We ran LAK on SnCd2MgO4 [Amm2, no. 38] and found that its hole conductivity effective mass (directional harmonic mean) is 0.674 m₀.
When Ga6SbBi5 [Cm, no. 8] (uniaxially strained by -1.5% along [010]) is calculated with GGA-PBEsol, the longitudinal stress in uniaxial tension (+) or compression (−) is -0.931 GPa.
When Al6Se7 [P21/m, no. 11] is calculated with GGA-PBE, the formation enthalpy is -0.63 eV/atom.
We ran GGA-PBE on Mg3HgS3Se [Pm] and found that its formation enthalpy is -1.20 eV/atom.
When VN [P63/mmc, no. 194] is calculated with GGA-PBEsol, the volume per atom is 8.4 Å³/atom. In the lab, VN (Fm-3m) shows a volume of 8.82 Å³/atom (293 K, diffraction).
We ran PBE+D3(BJ) on γ-InSe (uniaxially strained by +1.6% along [11-20]) and found that its volume per atom is 29.5 Å³/atom.
We ran TPSS on L10 PtNi and found that its computed E_gap is 0.00 eV. In the lab, Pt0.5Ni0.5 (alloy, disordered fcc, Fm-3m) shows a band gap of 0 eV (a metal, no gap).
When NiMgS2 [Fd-3m, no. 227] is calculated with LDA, the volume per atom is 14.6 Å³/atom.
When MoCrN2 [P63/mmc, no. 194] (+1.2% biaxial strain parallel to (0001)) is calculated with CHGNet 0.3.0 (machine-learned potential), the strain energy per atom is 4.024 meV atom⁻¹ and the average in-plane stress (tensile positive) is 5.513 GPa.
When tetragonal BaC2 [I4/mmm, no. 139] is calculated with GGA-PBEsol, the volume per atom is 22.8 Å³/atom.
We ran GGA-PBEsol on PbSnSe2 [P4/mmm, no. 123] and found that its formation enthalpy is -0.48 eV/atom.
We ran LDA on WNb2O6 [P42/mnm, no. 136] and found that its DOS near EF (about ±0.4 eV) is 0.446 states/eV per atom.
When AlSnCoRu [P4mm, no. 99] is calculated with GGA-PBEsol, the volume per atom is 13.9 Å³/atom.
When ordered Mg0.4Zn0.6O [Imm2, no. 44] (uniaxially strained by -3% along [100]) is calculated with GGA-PBEsol, the distance from oxygen to the furthest atom in its first coordination sphere is 1.977 Å and the mean ε_trans is 1.069 %.
We ran GGA-PBEsol on AlGaO3 [R32, no. 155] (+1.5% biaxial strain parallel to (0001)) and found that its strain energy per atom is 6.091 meV atom⁻¹ and its average in-plane stress (tensile positive) is 7.315 GPa.
When SnSi5C4Ge2 [P3m1, no. 156] is calculated with PET-OMat-S (machine-learned potential), the bulk modulus B0 is 121 GPa.